Measurements on NaNbO3 (Pbcm) find a volume of 11.92 Å³/atom (diffraction). NaNbO3 (P4mm) was studied in DFT-r2SCAN, where its V/N equals 12.4 Å3/atom.

CoNi2Al8 (P-1) was studied in DFT-HSE06, where its heat of formation equals -0.29 eV atom⁻¹.

SiO2 (Cc) (+1.5% biaxial strain in the (001) plane) was studied in DFT-PBEsol (remark: doubtful), where its direction-averaged hole mass mh (harmonic mean) equals 2.501 mₑ.

Within DFT-r2SCAN, a sheet of PbFCl is found to have a calculated direct band gap of 4.684 eV.

Within DFT-r2SCAN, ZrMnZn3Hg (R3m) (+1.6% uniaxial strain along [0001]) is found to have a net magnetic moment μ of 0.34 μB/atom.

Within TM, Ta2TiMoSi4 (Pmm2) (+1% uniaxial strain along [010]) is found to have a D(E) averaged from about 0.2 eV below to about 0.2 eV above EF of 0.425 states/eV per atom.

HfPd2In (P4/mmm) (+1.5% uniaxial strain along [100]) was studied in r2SCAN+SOC, where its D(E) averaged from about 0.2 eV below to about 0.2 eV above EF equals 0.462 states/eV per atom, its Fermi-surface average of vF equals 4.374 10⁵ m/s, its strain energy equals 1.057 meV atom⁻¹ and its tension-positive uniaxial stress equals 1.193 GPa.

Within DFT-HSE06, Cu4Al2InBS8 (C2) (+1% biaxial strain in the (001) plane, other dimensions held) is found to have a calculated energy band gap of 2.60 eV.

When La3Pd4Si4 (Immm) is measured, the band gap is 0 eV (a metal, no gap). Within DFT-HSE06, La3Pd4Si4 (Immm) is found to have a calculated energy band gap of 0.00 eV.

Ga2AlN2P (Imm2) was studied in DFT-r2SCAN, where its modulus of rigidity (Hill average) equals 85.87 GPa, its VRH Young's modulus equals 215.2 GPa, its Poisson's ratio from the Hill-averaged bulk and shear moduli equals 0.253, its calculated Vickers hardness (empirical relation) equals 12.97 GPa and its polycrystalline longitudinal elastic wave velocity vl equals 7.565 km s⁻¹.

Ge2ZrF8 (C2/m) (+1% uniaxial strain along [010]) was studied in rev-vdW-DF2, where its direction-averaged hole mass mh (harmonic mean) equals 1.493 mₑ, its strain energy equals 0.443 meV atom⁻¹ and its tension-positive uniaxial stress equals 1.040 GPa.

Within DFT-PBEsol, Pb3SnSe2Te2 (R3m) (remark: doubtful: the gap is so narrow that the bands may be inverted) is found to have an average electron effective mass of 0.11 mₑ.

Within DFT-PBEsol, Na2InScSe4 (I-4) (on the lattice of Na2InGaSe4) is found to have a calculated direct band gap of 2.443 eV.

Within rVV10, CH7P7S4 (Pc) is found to have a calculated energy band gap of 1.02 eV.

Ag3TlZrS4 (P-43m) was studied in DFT-r2SCAN, where its bulk modulus equals 36 GPa.

C17H10FN3O2 (P-1) was studied in DFT (LDA), where its calculated direct band gap equals 2.155 eV.

Within MACE-MPA-0 (machine-learned potential), TiTaNb3 (Fmm2) is found to have a bulk modulus of 148 GPa.

Within r2SCAN-L, MoRhCoCu (F-43m) (remark: not the ground state) is found to have a D(E) averaged from about 0.2 eV below to about 0.2 eV above EF of 0.724 states/eV per atom, a Fermi-surface average of vF of 2.145 10⁵ m/s, a degree of spin polarisation around EF of 70.92 % and a maximum site-projected spin moment of 1.162 μB.

Y5NiSe4 (I4/m) (+0.8% biaxial strain in the (001) plane) was studied in DFT-r2SCAN, where its cell length a equals 9.150 Å, its lattice constant c equals 5.777 Å, its mass density equals 5.625 g/cm^3, its average nearest-neighbor distance equals 2.777 Å, its shortest Y nearest-neighbour distance equals 2.666 Å and its maximum distance from Y to its first-shell neighbors equals 3.039 Å.

Within DFT-r2SCAN, Nb8Mo6FeNi (Fmmm) (at 6 GPa) is found to have a maximum distance from Ni to its first-shell neighbors of 3.182 Å and a ΔV/V0 of -2.561 %.

Within rev-vdW-DF2, Pd3ZrSSe4 (P3m1) is found to have a heat of formation of -0.51 eV atom⁻¹.

USnO4 (I41/amd) was studied in DFT-HSE06, where its calculated direct band gap equals 1.111 eV and its direction-averaged hole mass mh (harmonic mean) equals 0.559 mₑ.

Within MVS, Ru2V2CN3 (Cmmm) (on the lattice of Ti2V2CN3) is found to have a D(E) averaged from about 0.2 eV below to about 0.2 eV above EF of 0.801 states/eV per atom.

Within AM05, V2C (P-3m1) (on the lattice of Ta2C) (remark: without LO-TO splitting) is found to have an ω_max(Γ) of 617 1/cm.